Calculated properties

Compound  Space group  Method  Remark  Result  expt.
TaMnO4  P-1, triclinic  HSE06  -  calculated least direct gap 3.13 eV; density 7.53 g/cm³; energy above competing phases -9 meV/atom  -
TiMgNd2O6  P2_1/c, monoclinic  HSE06  4f levels left out  calculated least direct gap 5.11 eV  -
barite-type CrBaO4  -  HSE06  -  calculated least direct gap 4.40 eV  band gap = 2.63 eV
Dy2O5C  Cmcm, orthorhombic  HSE06  4f levels left out  calculated least direct gap 6.04 eV  -
GaMnNd2O6  P2_1/c, monoclinic  HSE06  4f levels left out  calculated least direct gap 2.75 eV  -
WPb3O6  P2_1/c, monoclinic  HSE06+D3  -  calculated least direct gap 3.25 eV; calculated band gap with spin-orbit coupling 3.12 eV; density 8.97 g/cm³; energy above competing phases 45 meV/atom  -
sulvanite-type TaCu3Se4  -  HSE06  -  calculated least direct gap 2.99 eV  -
Al2Si2O9H4  Cc, monoclinic  HSE06  -  calculated least direct gap 7.24 eV  -
CdAg2SiSe2S2  Pc, monoclinic  HSE06  -  calculated least direct gap 2.28 eV; calculated band gap with spin-orbit coupling 2.13 eV; density 4.95 g/cm³; energy above competing phases 9 meV/atom  -
HgAs2O6  P-31m  HSE06  -  calculated least direct gap 3.44 eV; calculated band gap with spin-orbit coupling 2.54 eV  -
Au2GeSe2S  Cmc2_1, orthorhombic  HSE06  -  calculated least direct gap 0.57 eV  -
ScSe2Br  P2_1/m, monoclinic  vdW-DF-cx  -  calculated least direct gap 0.64 eV  -
MgSm2S4  Fd-3m, cubic  HSE06  4f levels left out  calculated least direct gap 2.48 eV; calculated band gap with spin-orbit coupling 2.43 eV  -
cryolite-type Na3YF6  P21/c  HSE06  -  calculated least direct gap 8.98 eV  -
SnHgS3  P2_1/m, monoclinic  HSE06  -  calculated least direct gap 1.21 eV; calculated band gap with spin-orbit coupling 1.22 eV  -
TiPb3O5  P1, triclinic  r2SCAN  -  calculated least direct gap 2.24 eV  -
SnCdCu2Te2Se2  Fmm2, orthorhombic  HSE06  -  calculated least direct gap 0.45 eV; calculated band gap with spin-orbit coupling 0.33 eV  -
AgPtPS2  Cmc21  HSE06  -  calculated least direct gap 1.39 eV; calculated band gap with spin-orbit coupling 1.00 eV; density 7.24 g/cm³; energy above competing phases 49 meV/atom  -
ZnTe  P6_422, hexagonal  HSE06  -  calculated least direct gap 1.43 eV; calculated band gap with spin-orbit coupling 1.27 eV  ZnTe (F-43m): band gap = 2.39 eV (2 K); ZnTe (phase not stated): band gap = 2.26 eV (300 K, direct; zincblende and wurtzite not distinguished)
SnPOF7  Pbca  HSE06  -  calculated least direct gap 7.03 eV  -
Cu2CaO4  I4_1/a, tetragonal  HSE06  -  calculated least direct gap 2.33 eV; density 5.01 g/cm³; energy above competing phases 29 meV/atom  -
Cu2ZnSiS4  Pmn21  HSE06+D3  -  calculated least direct gap 2.82 eV; density 4.12 g/cm³; energy above competing phases -22 meV/atom  smallest direct gap = 3.48 eV (wurtz-stannite, single crystal, E parallel to c, extrapolated to 0 K, piezoreflectance), density = 3.94 g/cm³ (orthorhombic)
cubic SrTiO3  Pm-3m  HSE06  -  calculated least direct gap 3.73 eV; calculated band gap with spin-orbit coupling 3.34 eV  smallest direct gap = 3.77 eV (cubic perovskite, single crystal, 300 K, spectroscopic ellipsometry), band gap = 3.2 eV (bulk)
GeBrF  Pnma, orthorhombic  HSE06  -  calculated least direct gap 4.09 eV; calculated band gap with spin-orbit coupling 3.91 eV  -
SnTaNbO6  Cc  HSE06  -  calculated least direct gap 2.65 eV; calculated band gap with spin-orbit coupling 2.64 eV  -
Ca2Pt3O8  R-3m  HSE06  -  calculated least direct gap 3.09 eV; calculated band gap with spin-orbit coupling 2.98 eV  -
ZnBa2P2  Ibam, orthorhombic  HSE06  -  calculated least direct gap 1.39 eV; calculated band gap with spin-orbit coupling 1.21 eV  -
As2OS2  P4/nmm, tetragonal  HSE06  -  calculated least direct gap 0.16 eV  -
Bi4Te3S3  R3m  HSE06  -  calculated least direct gap 0.74 eV  Bi2Te1.5S1.5 (alloy, R-3m): band gap = 0.2 eV (ARPES at 10-80 K)
SrSbF5  Pbcm, orthorhombic  HSE06  -  calculated least direct gap 6.33 eV  -
Sr2ZnWO6  P21/c  HSE06  -  calculated least direct gap 4.79 eV  -
ordered Ga0.75Al0.25N  Pm, monoclinic  r2SCAN+rVV10  -  calculated least direct gap 2.89 eV  Ga0.75Al0.25N (alloy, P63mc): band gap = 3.95 eV (film, 106 nm, 300 K, spectroscopic ellipsometry)